| Compound | Space group | System | Functional | Remark | V/N [Å³/atom] | lab value |
|---|---|---|---|---|---|---|
| orthorhombic FeNbO4 (ferric niobate) | Cmmm, No. 65 | ferromagnetic order | WC | - | 11 | FeNbO4 (P2/c): volume = 10.82 Å³/atom (diffraction) |
| Na2SeO | P-6m2 | - | PBE | - | 20 | - |
| trigonal NbZrSe4 | P-3m1, No. 164 | - | GFN1-xTB (tight binding) | doubtful: it relaxed to a cell whose proportions differ from the given one's by over 8% | 21 | - |
| C15 ZrV2 | Fd-3m | - | PBEsol | - | 16 | volume = 17.01 Å³/atom (diffraction) |
| cubic Zn3LaB | Pm-3m, No. 221 | 4 GPa | PBEsol | - | 16 | - |
| CdZnS2 | P3m1 | - | PBEsol | - | 22 | - |
| cubic FeMgPbH6 | F-43m, No. 216 | - | PBE | - | 9 | - |
| tetragonal Ni3Pt2Co3 | P-4m2, No. 115 | (001) biaxial strain, ε = +2% | EAM (force field) | - | 12 | - |
| GaN (gallium mononitride) | - | uniaxial strain ε = -1.5% along [0001] | PET-MAD-S 1.6+D3(BJ) (machine-learned potential) | - | 11 | unstrained GaN (P63mc): volume = 11.52 Å³/atom (diffraction) |
| orthorhombic B3Al2Sb5 | Imm2, No. 44 | - | r2SCAN | - | 22 | - |
| LuSc3Ga2Al2O12 | R3 | +2.4% uniaxial strain along [0001] | PBE | - | 11 | - |
| Ga2AlPAs2 | I-4m2 | +1% biaxial strain in the (001) plane | optB88-vdW | - | 23 | - |
| Ti3NbO8 | P2/m | -3% biaxial strain in the (100) plane | rVV10 | - | 11 | - |
| monoclinic AlAgCoAs | Pm, No. 6 | (001) biaxial strain, ε = -1.5% | PET-OMat-S (machine-learned potential) | - | 15 | - |
| tetragonal Al2InNP2 | I-4m2, No. 119 | - | PET-OMat-S (machine-learned potential) | - | 18 | - |
| SiO2 | I-4 | +1.5% biaxial strain in the (110) plane | PET-OMAD-S (machine-learned potential) | - | 17 | unstrained SiO2 (P3121): volume = 12.58 Å³/atom (diffraction) |
| cotunnite-type calcium difluoride | - | - | PBE | - | 13 | CaF2 (Fm-3m): volume = 13.59 Å³/atom (298 K, diffraction) |
| Tl6SiGeF14 | Cmmm | - | SevenNet-0 (machine-learned potential) | - | 18 | - |
| CsCl-type ZnAu | - | - | PBE | - | 16 | volume = 16.23 Å³/atom (diffraction) |
| trigonal AlInScN3 | P3m1, No. 156 | - | PBE | - | 11 | - |
| monoclinic GeSi5N8 | Pm, No. 6 | (001) biaxial strain, ε = -2.4% | MACE-MPA-0+D3(BJ) (machine-learned potential) | - | 10 | - |
| rhombohedral AlBiSe3 | R3c, No. 161 | - | PBEsol | - | 25 | - |
| Chevrel-phase Mo6NaSe8 | - | 4 GPa | PBEsol | - | 19 | Mo6NaSe8 (R-3) at ambient pressure: volume = 20.66 Å³/atom (300 K, diffraction) |
| tetragonal TlAuSe2 | I-4m2, No. 119 | (001) biaxial strain, ε = +0.5% | PBEsol | - | 25 | - |
| monoclinic ScCuCl2Br2 | Cm, No. 8 | - | LDA | - | 23 | - |
| trigonal Al2GaInS6 | P-3m1, No. 164 | - | PBEsol | - | 20 | - |
| tetragonal In3P2Sb | I-4m2, No. 119 | - | LDA | - | 27 | - |
| rhombohedral ZrZnH6 | R-3m, No. 166 | - | PET-OMAD-S (machine-learned potential) | - | 7 | - |
| rhombohedral Al2AgCo2 | R-3m, No. 166 | - | PET-OMat-S (machine-learned potential) | - | 14 | - |
| monoclinic Mg2GeSiN4 | P21, No. 4 | (010) biaxial strain, ε = -1% | PET-OMAD-S (machine-learned potential) | - | 11 | - |
| monoclinic SnGe3O8 | C2/m, No. 12 | uniaxial strain ε = -0.5% along [001] | rigid-ion Morse (force field) | - | 10 | - |
| LaLuAl2O6 | P4/mmm | at 6 GPa | PET-OMAD-S+D3(BJ) (machine-learned potential) | - | 10 | - |